Calculated properties

Compound & Space group & System & Theory & Volume [Å³/atom] & measured \\
\hline
GeO$_2$ & I4$_1$/amd & - & PBEsol & 10.5 & GeO2 (P42/mnm): volume = 9.20 Å³/atom (diffraction) \\
B11 AgZr & - & at 3 GPa & MEAM (force field) & 19.4 & AgZr (P4/nmm) at ambient pressure: volume = 19.85 Å³/atom (diffraction) \\
bcc Rb & - & - & AM05 & 73.0 & volume = 88.56 Å³/atom (90 K, diffraction) \\
ZnO & - & -1% biaxial strain in the (0001) plane & PW91 & 12.2 & unstrained ZnO (P63mc): volume = 11.90 Å³/atom (293 K, diffraction) \\
Ca$_4$S$_3$O & Pm$\bar{3}$m & - & PBEsol & 20.6 & - \\
ordered Zr$_{0.75}$Ti$_{0.25}$NiSn & P$\bar{4}$3m & - & PBEsol & 18.2 & - \\
antifluorite Rb$_2$O & Fm$\bar{3}$m & - & PET-MAD-S 1.6+D3(BJ) (machine-learned potential) & 25.1 & volume = 25.52 Å³/atom (diffraction) \\
HfTaZr$_2$N$_4$ & P$\bar{6}$m2 & - & PBEsol & 11.3 & - \\